Calculated properties

According to PET-MAD-S 1.6 (machine-learned potential), AuInSb2 (P-4m2) (remark: doubtful: it relaxed to a cell whose proportions differ from the given one's by over 8%) has an elastic constant C44 of 2.86 GPa, a Poisson's ratio (Hill average) of 0.461, a longitudinal speed of sound in a polycrystal of 2.477 km/s, a transverse speed of sound in a polycrystal of 0.665 km/s and an elastic Debye temperature of 71.28 K.
At the SevenNet-l3i5 (machine-learned potential) level, C2NbSi (P3m1) shows an elastic constant C44 of 33.50 GPa, a Poisson's ratio (Hill average) of 0.366, a longitudinal speed of sound in a polycrystal of 7.404 km/s, a transverse speed of sound in a polycrystal of 3.407 km/s and an elastic Debye temperature of 494.4 K.
At the PET-OMAD-S (machine-learned potential) level, Al2As2GaSb (P3m1) shows an elastic constant C44 of 28.84 GPa, a Poisson's ratio (Hill average) of 0.269, a Vickers hardness (empirical estimate) of 4.858 GPa, a longitudinal speed of sound in a polycrystal of 4.809 km/s, a transverse speed of sound in a polycrystal of 2.705 km/s and an elastic Debye temperature of 306.9 K.
According to r²SCAN, Bi4Se3 (R-3m) has an elastic constant C44 of 16.16 GPa, a Poisson's ratio (Hill average) of 0.276, a longitudinal speed of sound in a polycrystal of 2.490 km/s, a transverse speed of sound in a polycrystal of 1.385 km/s and an elastic Debye temperature of 145.1 K.
According to PET-OMat-S (machine-learned potential), MgS6Sb2Ti (R3) has an elastic constant C44 of 16.66 GPa.
At the PET-OMat-S (machine-learned potential) level, GaLi2Sr (R-3m) shows an elastic constant C44 of 10.01 GPa, a Poisson's ratio (Hill average) of 0.315, a longitudinal speed of sound in a polycrystal of 3.308 km/s, a transverse speed of sound in a polycrystal of 1.720 km/s and an elastic Debye temperature of 196.9 K.
According to PBEsol, Heusler InMgNi2 (Fm-3m) has an elastic constant C44 of 88.19 GPa and a Poisson's ratio (Hill average) of 0.343.
At the MACE-MPA-0 (machine-learned potential) level, SnCd5O6 (P31m) shows an elastic constant C44 of 14.33 GPa.
According to PBEsol, GaKSe2 (I-42d) has an elastic constant C44 of 13.46 GPa.
According to EAM (force field), Co3Fe4Ni (P4/mmm) has an elastic constant C44 of 122.7 GPa.
At the PBEsol level, face-centered cubic rhodium shows an elastic constant C44 of 213.3 GPa. Experiment gives it a C44 of 184.1 GPa (single crystal, 300 K).
At the PBEsol level, LaPd2Si3 (P6/mmm) shows an elastic constant C44 of 40.99 GPa, a Poisson's ratio (Hill average) of 0.370, a longitudinal speed of sound in a polycrystal of 5.068 km/s, a transverse speed of sound in a polycrystal of 2.304 km/s and an elastic Debye temperature of 301.3 K.
According to MACE-MPA-0 (machine-learned potential), CMoNbSi (P3m1) has an elastic constant C44 of 80.27 GPa, a Poisson's ratio (Hill average) of 0.358, a longitudinal speed of sound in a polycrystal of 6.417 km/s, a transverse speed of sound in a polycrystal of 3.018 km/s and an elastic Debye temperature of 429.9 K.
At the PBE level, delta-titanium nitride shows an elastic constant C44 of 163.8 GPa, a Poisson's ratio (Hill average) of 0.226, a longitudinal speed of sound in a polycrystal of 9.907 km/s, a transverse speed of sound in a polycrystal of 5.897 km/s and an elastic Debye temperature of 914.8 K. As measured, it has a C44 of 163 GPa (cubic), a Poisson's ratio of 0.22 (ceramic), a longitudinal speed of sound of 9.4 km/s (Brillouin scattering), a transverse speed of sound of 5.72 km/s (Brillouin scattering) and a Debye temperature of 650 K.
At the PET-OMat-S (machine-learned potential) level, ordered InP0.5Sb0.5 (R3m) shows an elastic constant C44 of 17.01 GPa, a Poisson's ratio (Hill average) of 0.295, a Vickers hardness (empirical estimate) of 3.111 GPa, a longitudinal speed of sound in a polycrystal of 3.743 km/s, a transverse speed of sound in a polycrystal of 2.018 km/s and an elastic Debye temperature of 212.6 K.
At the PET-OMAD-S (machine-learned potential) level, C5SiSn2 (R3m) shows an elastic constant C44 of 39.52 GPa, a Poisson's ratio (Hill average) of 0.363, a longitudinal speed of sound in a polycrystal of 6.148 km/s, a transverse speed of sound in a polycrystal of 2.847 km/s and an elastic Debye temperature of 414.5 K.
According to PET-MAD-S 1.6 (machine-learned potential), Pb2SiGe3 (P3m1) has an elastic constant C44 of 22.43 GPa.
At the SevenNet-l3i5 (machine-learned potential) level, HfO6SnZn2 (R3) shows an elastic constant C44 of 65.79 GPa, a Poisson's ratio (Hill average) of 0.313, a longitudinal speed of sound in a polycrystal of 5.901 km/s, a transverse speed of sound in a polycrystal of 3.080 km/s and an elastic Debye temperature of 450.3 K.
At the PET-OMAD-S (machine-learned potential) level, HgTlAlTe4 (I-4) shows an elastic constant C44 of 17.45 GPa.
At the PBEsol level, L12 NbCo3 (Pm-3m) shows an elastic constant C44 of 177.6 GPa, a Poisson's ratio (Hill average) of 0.269, a longitudinal speed of sound in a polycrystal of 6.818 km/s, a transverse speed of sound in a polycrystal of 3.831 km/s and an elastic Debye temperature of 562.1 K.
According to PET-OMAD-S+D3(BJ) (machine-learned potential), ordered ZrS1.5Se0.5 (P3m1) has an elastic constant C44 of 20.60 GPa.
According to PET-MAD-S 1.6 (machine-learned potential), GaAl2As3 (P3m1) (on the lattice of GaAl2P3) has an elastic constant C44 of 35.44 GPa.
According to PET-MAD-S 1.6 (machine-learned potential), ordered MgSe0.4Te0.6 (R3m) has an elastic constant C44 of 12.92 GPa, a Poisson's ratio (Hill average) of 0.332, a longitudinal speed of sound in a polycrystal of 4.068 km/s, a transverse speed of sound in a polycrystal of 2.042 km/s and an elastic Debye temperature of 218.0 K.
At the MACE-MPA-0 (machine-learned potential) level, Al2CuNi (P4/mmm) shows an elastic constant C44 of 92.77 GPa, a Poisson's ratio (Hill average) of 0.345, a longitudinal speed of sound in a polycrystal of 6.061 km/s, a transverse speed of sound in a polycrystal of 2.946 km/s and an elastic Debye temperature of 424.8 K.
According to PET-OMat-S (machine-learned potential), Cd2HgTe3 (P3m1) has an elastic constant C44 of 11.33 GPa, a Poisson's ratio (Hill average) of 0.327, a longitudinal speed of sound in a polycrystal of 2.888 km/s, a transverse speed of sound in a polycrystal of 1.463 km/s and an elastic Debye temperature of 147.1 K.
According to SevenNet-l3i5 (machine-learned potential), Al4CuRu (I422) has an elastic constant C44 of 30.14 GPa.
At the PET-MAD-S 1.6 (machine-learned potential) level, AlN3Sc2 (P4/mmm) shows an elastic constant C44 of 196.6 GPa, a Poisson's ratio (Hill average) of 0.168, a longitudinal speed of sound in a polycrystal of 10.24 km/s, a transverse speed of sound in a polycrystal of 6.463 km/s and an elastic Debye temperature of 969.9 K.
According to PBE, K2Mg2PSb (P3m1) has an elastic constant C44 of 2.24 GPa and a Poisson's ratio (Hill average) of 0.329.
According to SevenNet-l3i5 (machine-learned potential), O2SSeSr2 (R3m) has an elastic constant C44 of 16.91 GPa.
At the PET-OMat-S (machine-learned potential) level, AlIn6P3Sb4 (R3m) shows an elastic constant C44 of 19.03 GPa, a Poisson's ratio (Hill average) of 0.286, a Vickers hardness (empirical estimate) of 3.327 GPa, a longitudinal speed of sound in a polycrystal of 3.864 km/s, a transverse speed of sound in a polycrystal of 2.114 km/s and an elastic Debye temperature of 223.0 K.